DFT results

PET-MAD-S 1.6 (machine-learned potential) run on β-Sn (I41/amd), +2% biaxial strain in the (001) plane finished: V/N = 28.3 Å3/atom [measured: unstrained Sn (I41/amd): volume 27.06 Å³/atom (298 K, diffraction)]
PET-OMAD-S (machine-learned potential) run on zinc-blende GaP (F-43m) finished: V/N = 20.1 Å3/atom [measured: volume 20.24 Å³/atom (diffraction)]
LDA run on GaCu (P3m1, No. 156) finished: V/N = 13.4 Å3/atom
PBEsol run on RuO2 (P42/mnm), -0.5% uniaxial strain along [110] finished: V/N = 10.2 Å3/atom [measured: unstrained RuO2 (P42/mnm): volume 10.45 Å³/atom (diffraction)]
LDA run on carbon (R-3m, No. 166), -2% equibiaxial strain in (0001) finished: V/N = 8.5 Å3/atom [measured: unstrained C (Fd-3m): volume 5.67 Å³/atom (313 K, diffraction)]
LDA run on ScCuS2 (P3m1, No. 156) finished: V/N = 17.0 Å3/atom [measured: volume 18.40 Å³/atom (diffraction)]
PBEsol run on CaHgZnTe3 (P3m1, No. 156) finished: V/N = 34.6 Å3/atom
PBEsol run on KO3Br (R3m, No. 160), at 1.5 GPa finished: V/N = 15.6 Å3/atom [measured: KO3Br (R3m) at ambient pressure: volume 16.95 Å³/atom (diffraction)]
LDA run on Ga2Al2P3As (P3m1) finished: V/N = 20.4 Å3/atom
MACE-MPA-0 (machine-learned potential) run on cubic zinc(II) sulfide, +2% equibiaxial strain in (001) finished: V/N = 20.5 Å3/atom [measured: unstrained ZnS (F-43m): volume 19.84 Å³/atom (diffraction)]
PBE run on zinc monoselenide finished: V/N = 23.6 Å3/atom [measured: volume 22.76 Å³/atom (diffraction)]
PBEsol run on BaAuSb (P63/mmc, No. 194) finished: V/N = 30.0 Å3/atom [measured: volume 30.23 Å³/atom (diffraction)]
r2SCAN run on Sb3AlP4 (P-4m2) finished: V/N = 25.9 Å3/atom
PET-OMAD-S (machine-learned potential) run on CuAu-ordered GaInSb2 (P-4m2) finished: V/N = 31.5 Å3/atom
PET-OMat-S+D3(BJ) (machine-learned potential) run on Zn2STe (P3m1, No. 156), at 1 GPa finished: V/N = 23.3 Å3/atom
MACE-MPA-0 (machine-learned potential) run on calcium dicarbide-I (I4/mmm, No. 139) finished: V/N = 16.4 Å3/atom [measured: CaC2 (P-1): volume 16.32 Å³/atom (diffraction)]